DFT results

formula & symmetry & case & theory & remark & mean atomic volume [Å3/atom] & expt. \\
\hline
TiO$_{2}$ & P3$_{2}$21 & under biaxial strain of -0.8% in the (0001) plane & PET-OMAD-S (machine-learned potential) & - & 19.5 & unstrained TiO2 (P42/mnm): volume = 10.41 Å³/atom (diffraction) \\
GaP & R-3m & +0.75% biaxial strain in the (0001) plane & GFN1-xTB (tight binding) & - & 23.8 & unstrained GaP (F-43m): volume = 20.24 Å³/atom (diffraction) \\
SnSi$_{4}$C$_{5}$ & R3m & at 3 gigapascals & DFT-PBE & - & 11.4 & - \\
Hf$_{2}$TiSiO$_{8}$ & I$\bar{4}$m2 & - & MACE-MPA-0+D3(BJ) (machine-learned potential) & - & 11.6 & - \\
AgAuF$_{4}$ & I4/mcm & - & DFT-PBE & - & 15.9 & volume = 15.12 Å³/atom (diffraction) \\
RuCuAl$_{4}$ & P4/mmm & - & MACE-MPA-0 (machine-learned potential) & - & 16.6 & - \\
Co2PtAl & Pmmm & -0.8% biaxial strain in the (100) plane & EAM (force field) & - & 13.1 & - \\
Bi2Sb2S3Te3 & Cm & +1.5% uniaxial strain along [010] & PBE+D3(BJ) & - & 28.8 & - \\
Ag$_{3}$Cu$_{3}$Sn$_{2}$ & Amm2 & under biaxial strain of -1% in the (010) plane & DFT-PBE & - & 17.1 & - \\
In3PAsSb & Imm2 & - & DFT-PBE & - & 30.7 & - \\
CuInF$_{4}$ & C2/m & - & PET-OMat-S+D3(BJ) (machine-learned potential) & - & 14.4 & - \\
Ga$_{5}$AlN$_{6}$ & P3m1 & under biaxial strain of -3.6% in the (10$\bar{1}$0) plane & SevenNet-0 (machine-learned potential) & - & 11.0 & - \\
AlB2-type LuB$_{2}$ & - & - & PET-MAD-S 1.6 (machine-learned potential) & - & 11.0 & volume = 11.26 Å³/atom (diffraction) \\
LaCoO2Se & Pmm2 & - & CHGNet 0.3.0 (machine-learned potential) & doubtful: it relaxed to a cell whose proportions differ from the given one's by over 8% & 17.2 & - \\
Ga$_{3}$AlP$_{3}$As & Cm & under biaxial strain of +3% in the (001) plane & DFT (LDA) & - & 21.1 & - \\
ZrNb5N6 & R32 & - & PET-MAD-S 1.6 (machine-learned potential) & - & 10.9 & - \\